Crystal & Space group & System & Functional & Remark & Result & lab value \\
\hline
AsNbS4 & Cm & - & r²SCAN & - & calculated Eg 0.0 eV & - \\
boron nitride (BN) & Fmm2, No. 42 & at 3 gigapascals & LDA & without LO-TO splitting & highest Γ-point phonon frequency 1409 cm^-1 & BN (hexagonal, AA' stacking, P63/mmc) at ambient pressure: highest zone-centre phonon = 1367 cm⁻¹ (infrared spectroscopy) \\
GaSbBr6 & - & two-dimensional structure, +6% equibiaxial in-plane strain & GGA-PBE & - & average distance from each atom to its closest neighbor 2.648 Å; distance between the outermost atomic planes 3.001 Å; min. Br–1NN distance 2.613 Å; longest Br–neighbour distance in the first coordination sphere 2.896 Å & - \\
Sn2Si4C3Ge3 & P3m1, No. 156 & biaxial ε∥ = +2.4%, (0001) plane & rev-vdW-DF2 & - & D(E) averaged from about 0.4 eV below to about 0.4 eV above EF 0.171 states/eV per atom & - \\
W2MoO9 & Cmmm & -1% biaxial strain in the (010) plane & HSE06@PBE & - & calculated Eg 1.8 eV & - \\
BaMn4O6 & P-4m2, No. 115 & - & r²SCAN & - & max. atomic spin moment ms 3.920 Bohr magnetons & - \\
Sc2InN3 & P-3m1, No. 164 & -2% uniaxial strain parallel to [0001] & r2SCAN+D3(BJ) & - & average high-frequency dielectric constant 8.350; long-wavelength index of refraction (isotropic average) 2.890; birefringence (ne − no) -0.084 & - \\
CrWN2 & P-3m1 & -2% uniaxial strain along [0001] & GGA-PBE & doubtful & D(E) averaged from about 0.2 eV below to about 0.2 eV above EF 0.642 states/eV per atom; mean Fermi velocity ⟨vF⟩ 4.501 10⁵ m/s; elastic strain energy 8.131 meV atom⁻¹; uniaxial stress (+ tensile, − compressive) -13.97 GPa & - \\
Ga2AlPAs2 & P3m1, No. 156 & - & LDA & - & E_form -0.4 eV atom⁻¹ & - \\
Sr2ZrTiO6 & P4/mmm, No. 123 & - & MACE-MPA-0 (machine-learned potential) & - & average volume per atom 13 A^3/atom & - \\
NbWTi2O8 & P2/m, No. 10 & - & GGA-PBE & - & calculated Eg 0.0 eV & - \\
ScCu2GaO4 & C2/m, No. 12 & - & GGA-PBE & doubtful: it includes the strain energy of another functional's geometry & E_form -1.8 eV atom⁻¹ & - \\
CdMnTi2O6 & R3, No. 146 & biaxially strained by +1.5% in the (0001) plane, cell otherwise fixed & LDA+U & - & net spin moment 0.5 Bohr magnetons per atom & - \\
B5P2As2Sb & I-4m2 & - & PET-OMAD-S+D3(BJ) (machine-learned potential) & - & softest optical mode frequency at q = 0 (negative if unstable) 109.0 cm^-1 & - \\
CrMoO6 & - & two-dimensional structure, +1% equibiaxial in-plane strain & GGA-PBEsol & - & harmonic average of the effective mass of holes over crystal directions 1.276 mₑ; elastic strain energy 0.406 meV atom⁻¹; mean in-plane stress (σxx + σyy)/2 (negative in compression) 0.825 N/m & - \\
magnesium plumbide (Mg2Pb) & P-3m1, No. 164 & - & GGA-PBEsol & - & average volume per atom 25 A^3/atom & Mg2Pb (Fm-3m): volume = 26.38 Å³/atom (293 K, diffraction) \\
ordered Ta0.5Nb0.5N & Cm, No. 8 & biaxial ε∥ = -2%, (010) plane & GGA-PBEsol & - & D(E) averaged from about 0.4 eV below to about 0.4 eV above EF 0.512 states/eV per atom; elastic strain energy 8.895 meV atom⁻¹; average in-plane normal stress (+ tensile, − compressive) -4.914 GPa & - \\
fluorite-type cobalt disilicide & Fm-3m, No. 225 & - & SCAN & - & average volume per atom 12 A^3/atom & volume = 12.87 Å³/atom (diffraction) \\
face-centered cubic cobalt & - & - & r²SCAN & - & net spin moment 1.8 Bohr magnetons per atom & saturation moment per atom = 1.8 μB (fcc) \\
Ba2ZrTiO6 & Pmm2, No. 25 & - & LDA & doubtful: it includes the strain energy of another functional's geometry & E_form -3.7 eV atom⁻¹ & - \\
potassium disilicate (K2Si2O5) & I41/a, No. 88 & - & MACE-MPA-0 (machine-learned potential) & - & elastic modulus C44 29.92 GPa; Poisson's ratio νH in the Hill approximation 0.326; aggregate compressional wave velocity VP 6.583 km s⁻¹; S-wave velocity of the polycrystalline material 3.344 km s⁻¹; θD from the mean sound velocity 435.3 K & - \\
ZrVCoSi2 & I-4m2, No. 119 & - & GGA-PBEsol & - & net spin moment 0.4 Bohr magnetons per atom & - \\
ordered CdS0.5Te0.5 & R-3m, No. 166 & - & GGA-PBEsol & - & D(E) averaged from about 0.2 eV below to about 0.2 eV above EF 0.251 states/eV per atom; mean Fermi velocity ⟨vF⟩ 5.404 10⁵ m/s; G_VRH 26.05 GPa; VRH Young's modulus 69.23 GPa; elastic modulus C11 98.46 GPa; elastic modulus C12 49.98 GPa & - \\
Hf2Nb2Mo2C5 & Cm, No. 8 & - & r²SCAN & - & average volume per atom 12 A^3/atom & - \\